cubic CoO (space group Fm-3m)
functional: BLYP
m_spin(Co): 2.36 μ_B
experiment: ordered moment = 3.8 μB (for Co, bulk)

L12-ordered CoPt3
functional: HSE06
m_spin(Co): 2.51 μ_B
m_spin(Pt): 0.34 μ_B
experiment: ordered moment = 1.64 μB (for Co, polarized neutron diffraction), ordered moment = 0.26 μB (L1_2 ordered, for Pt, bulk, chemically ordered, polarized neutron scattering)

pyrite-type CoSe2
functional: r²SCAN+rVV10
m_spin(Co): 1.09 μ_B

cubic KCoF3
functional: revPBE
m_spin(Co): 2.53 μ_B
experiment: ordered moment = 3.3 μB (perovskite, for Co)

alpha-CoI2 (space group P-3m1)
functional: RPBE
remark: it relaxed far from the starting structure
m_spin(Co): 2.39 μ_B

Co4Nb2O9 (space group P-3c1)
functional: revPBE
m_spin(Co): 2.45 μ_B
experiment: ordered moment = 3 μB (for Co, approximate, neutron diffraction)

CoF2 (space group P42/mnm)
functional: LDA
m_spin(Co): 2.37 μ_B
experiment: ordered moment = 2.57 μB (for Co, at a low temperature)

Co2MnGe (space group Fm-3m)
functional: optB88-vdW
m_spin(Co): 1.02 μ_B
m_spin(Mn): 2.98 μ_B
experiment: ordered moment = 0.93 μB (for Co, XMCD), ordered moment = 3.25 μB (for Mn, XMCD)

LuCo3B2 (space group P6/mmm)
functional: vdW-DF-cx
m_spin(Co): 0.00 μ_B

α-Co2Si
functional: r²SCAN+rVV10
m_spin(Co): 1.06 μ_B

brownmillerite Sr2Co2O5 (space group Ima2)
functional: r²SCANh
m_spin(Co): 2.85 μ_B
m_spin(O): 0.30 μ_B
experiment: ordered moment = 3.12 μB (for Co, give or take 0.13, the larger of two, on the octahedral site, at 10 K, by neutron diffraction, on a powder)

spinel Co3O4
functional: BEEF-vdW
m_spin(Co): 2.23 μ_B
experiment: ordered moment = 3.26 μB (for Co²⁺ on the tetrahedral site, at 4.2 K, by neutron diffraction)

full-Heusler Co2FeGa
functional: vdW-DF3-opt2
m_spin(Co): 1.20 μ_B
m_spin(Fe): 2.75 μ_B

CdCl2-type CoCl2
functional: PBE+D3
remark: D3 may have made this false
m_spin(Co): 2.49 μ_B
experiment: ordered moment = 3.1 μB (rhombohedral, for Co, neutron diffraction)

Co2SiO4 (space group Pnma)
functional: BEEF-vdW
m_spin(Co): 2.53 μ_B
experiment: ordered moment = 3.37 μB (olivine, single crystal, for Co, 2.5 K, Co2 site (x,1/4,z), total moment, single-crystal neutron diffraction)

hcp Co
functional: r2SCAN
m_spin(Co): 1.89 μ_B
experiment: ordered moment = 1.71 μB (powder, for Co)